First-principles data

crystal & space group & system & theory & remark & result & expt. \\
\hline
K2SbOF5 & P21/m & (10-1) surface & r2SCAN & - & ionization energy 6.8 eV & - \\
tetragonal RePt₈(110) surface & #139 & - & r2SCAN & - & work function 5.6 eV & - \\
orthorhombic AlTi₂O₅ & #63 & - & r2SCAN & - & magnetic moment 0.1 μB per atom & - \\
tetragonal KTlIn₂Se₄(110) surface & #124 & - & r2SCAN+rVV10 & - & ionization energy 4.4 eV & - \\
orthorhombic BWO (Bi₂WO₆) & #41 & - & HSE06 & - & magnetic moment 0.0 μB per atom & - \\
hexagonal AgIn(CO₃)₂(0001) surface & #176 & another cut & r2SCAN+rVV10 & may be polar & surface energy 1.0 J/m² & - \\
monoclinic P₂Te₃ & #14 & - & r2SCAN+rVV10 & - & shear modulus 13 GPa; Young's modulus 31 GPa & - \\
tetragonal Ca₂Ti₄O₇(110) surface & #139 & - & r2SCAN & - & surface energy 1.1 J/m² & - \\
monoclinic SrSi₄O₉ & #5 & - & r2SCAN & - & formation energy -3.1 eV per atom & - \\
CuVO2 & C2/m & - & r2SCAN+U & - & density 5.42 g/cm³; energy above competing phases 44 meV/atom & - \\
hexagonal La₃WO₆Cl₃ & #176 & - & r2SCAN & - & volume 16 Å³ per atom & volume = 15.98 Å³/atom (293 K, diffraction) \\
orthorhombic GeSiSb₂As₂ & #55 & - & r2SCAN & - & bulk modulus 18 GPa & - \\
BaAl2HfO6 & P-1 & - & HSE06 & - & computed least direct gap 6.53 eV & - \\
alpha-mercuric chromate(001) surface & - & - & r2SCAN+U & - & adsorption energy of H2O on a metal or metalloid ion -0.73 eV; adsorption energy of NH3 on a metal or metalloid ion -1.05 eV; adsorption energy of H2O on a metal or metalloid ion less that of NH3 0.32 eV & - \\
SrLa4O7 & C2/m & - & HSE06 & - & formation energy -3.3 eV per atom & - \\
monoclinic Rb₄Sc₁₅S₂₁ & #8 & - & r2SCAN+rVV10 & - & volume 22 Å³ per atom & - \\
trigonal Li₁₃ScHf₅N₁₂ & #157 & - & HSE06 & - & computed band gap 2.5 eV & - \\
stishovite (SiO2) & P42/mnm & - & r2SCAN & - & binding energy of a hydrogen-like acceptor 261.45 meV; orbital radius of a hydrogen-like acceptor 2.8 Å; binding energy of a hydrogen-like donor 72.22 meV; orbital radius of a hydrogen-like donor 9.4 Å; static permittivity that screens a point charge 10.5 & - \\
cubic FeRh₂S₄(310) surface & #227 & - & HSE06, as a correction to r2SCAN+rVV10 & a learned potential puts a cut that couldn't be used 0.10 J/m² lower & ionisation energy by HSE06 6.84 eV; electron affinity by HSE06 at the most stable face 5.40 eV & - \\
tetragonal Nb₃B₂ & #127 & - & r2SCAN & - & bulk modulus 245 GPa & - \\
rhombohedral SrNi₇Al₈ & #160 & compare: mixture & LDA & - & volume in LDA 13.78 Å³ per atom; formation energy in LDA -0.603 eV per atom & - \\
cubic Ca₄Ir₇Ge₆ & #229 & face: (1 0 0) & r2SCAN & - & mean surface energy of the equilibrium shape 1.52 J/m²; flatness of the equilibrium shape 1; elongation of the equilibrium shape 1; sphericity of the equilibrium shape 0.98; formation energy of a 5 nm particle -0.463 eV per atom; share of the equilibrium shape on {100} 7 % & - \\
monoclinic Zn₁₅Sn₈RuO₃₂ & #12 & - & r2SCANh & - & density 6.54 g/cm³; energy above competing phases 39 meV/atom & - \\
NbV3O10 & P21 & - & HSE06 & - & computed band gap 3.1 eV & - \\